{"formula": "rutile-type silicon(IV) oxide", "xc": "DFT (LDA)", "mean atomic volume [Å³/atom]": 7.7, "measured": "volume 7.79 Å³/atom (diffraction)"}
{"formula": "CuBiNF", "sg": "P3m1", "xc": "PET-MAD-S 1.6 (machine-learned potential)", "mean atomic volume [Å³/atom]": 17.0}
{"formula": "Al2O3", "sg": "Pna21", "case": "+1.2% biaxial strain in the (010) plane", "xc": "DFT-PBE", "mean atomic volume [Å³/atom]": 9.4, "measured": "unstrained Al2O3 (Pna21): volume 9.03 Å³/atom (diffraction)"}
{"formula": "Sr2ZrTiO6", "sg": "Fm-3m", "xc": "rigid-ion Morse (force field)", "mean atomic volume [Å³/atom]": 13.1}
{"formula": "ordered PbS0.25Se0.75", "sg": "Imma", "xc": "PET-OMAD-S (machine-learned potential)", "mean atomic volume [Å³/atom]": 27.8}
{"formula": "copper zinc tin oxide (Cu2ZnSnO4)", "sg": "P4mm", "xc": "rev-vdW-DF2", "mean atomic volume [Å³/atom]": 14.5}
{"formula": "germanium", "sg": "Pm-3m", "case": "at a pressure of 10 GPa", "xc": "LAK", "mean atomic volume [Å³/atom]": 17.9, "measured": "Ge (Fd-3m) at ambient pressure: volume 22.63 Å³/atom (298 K, diffraction)"}
{"formula": "MnFeNi", "sg": "P3m1", "xc": "MEAM (force field)", "mean atomic volume [Å³/atom]": 11.7}
{"formula": "palladium nickel germanide (PdNiGe2)", "sg": "Pmn2_1", "xc": "vdW-DF", "mean atomic volume [Å³/atom]": 16.5}
{"formula": "GeSb7", "sg": "R3m", "xc": "DFT-PBE", "mean atomic volume [Å³/atom]": 30.8}
{"formula": "molybdenum tungsten sulfide (MoW2S9)", "sg": "Cmmm", "case": "at a pressure of 1 GPa", "xc": "DFT-PBEsol", "mean atomic volume [Å³/atom]": 26.9}
{"formula": "SrCd2Ge2", "sg": "I4/mmm", "xc": "SevenNet-l3i5 (machine-learned potential)", "mean atomic volume [Å³/atom]": 24.9, "measured": "volume 24.18 Å³/atom (diffraction)"}
{"formula": "silver manganese iron oxide (Ag6MnFe2O6)", "sg": "C2/c", "xc": "PBE+U", "mean atomic volume [Å³/atom]": 14.2}
{"formula": "Pt3TeSe5", "sg": "P3m1", "xc": "r2SCAN+rVV10", "remark": "doubtful: it relaxed to a cell whose proportions differ from the given one's by over 8%", "mean atomic volume [Å³/atom]": 21.7}
{"formula": "RhNiAl2 intermetallic", "sg": "P4/mmm", "case": "ε_biax = -2.4% in the (001) plane", "xc": "DFT-PBEsol", "mean atomic volume [Å³/atom]": 12.3}
{"formula": "tungsten(VI) sulfide", "sg": "Pm-3m", "xc": "DFT-PBEsol", "mean atomic volume [Å³/atom]": 24.9}
{"formula": "Cu2OBr2", "sg": "Pmmm", "xc": "rev-vdW-DF2", "mean atomic volume [Å³/atom]": 21.6}
{"formula": "lutetium yttrium aluminum oxide (LuYAl2O6)", "sg": "R32", "xc": "DFT-PBEsol", "mean atomic volume [Å³/atom]": 10.0}
{"formula": "magnesium silicon nitride", "sg": "R3m", "xc": "MACE-MPA-0 (machine-learned potential)", "mean atomic volume [Å³/atom]": 11.1}
{"formula": "ZrCo6Ge3Si3", "sg": "P-6m2", "case": "ε_biax = +2% in the (0001) plane", "xc": "DFT-PBEsol", "mean atomic volume [Å³/atom]": 12.6}
{"formula": "ordered Mg0.5Zn0.5Se", "sg": "P3m1", "xc": "DFT-PBE", "mean atomic volume [Å³/atom]": 25.2}
{"formula": "Ga6P3As2Sb", "sg": "P1", "xc": "PBEsol+D3", "mean atomic volume [Å³/atom]": 22.2}
{"formula": "Fe3NiB4", "sg": "Imm2", "case": "+2.4% biaxial strain in the (010) plane", "xc": "DFT-PBEsol", "mean atomic volume [Å³/atom]": 8.0}
{"formula": "cubic CsPbF3", "sg": "Pm-3m", "xc": "DFT (LDA)", "mean atomic volume [Å³/atom]": 21.0, "measured": "volume 21.77 Å³/atom (diffraction)"}